According to GW (G₀W₀@r2SCAN), monoclinic C6H4N2Se (space group P2_1/c) (at 6 GPa) has a calculated minimum direct band gap of 4.742 eV. Measurements on unstrained SrTiO3 (perovskite, Pm-3m) find a smallest direct gap of 3.75 eV (ellipsometry). At the hybrid DFT (HSE06) level, tausonite (SrTiO3) (+3% shear strain between [001] and [110]) shows a calculated minimum direct band gap of 3.558 eV, a direction-averaged hole mass mh (harmonic mean) of 1.099 m_e, a median of the optical transition energies of 8.618 eV, a strain energy of 4.206 meV/atom and a tangential stress of 3.797 GPa.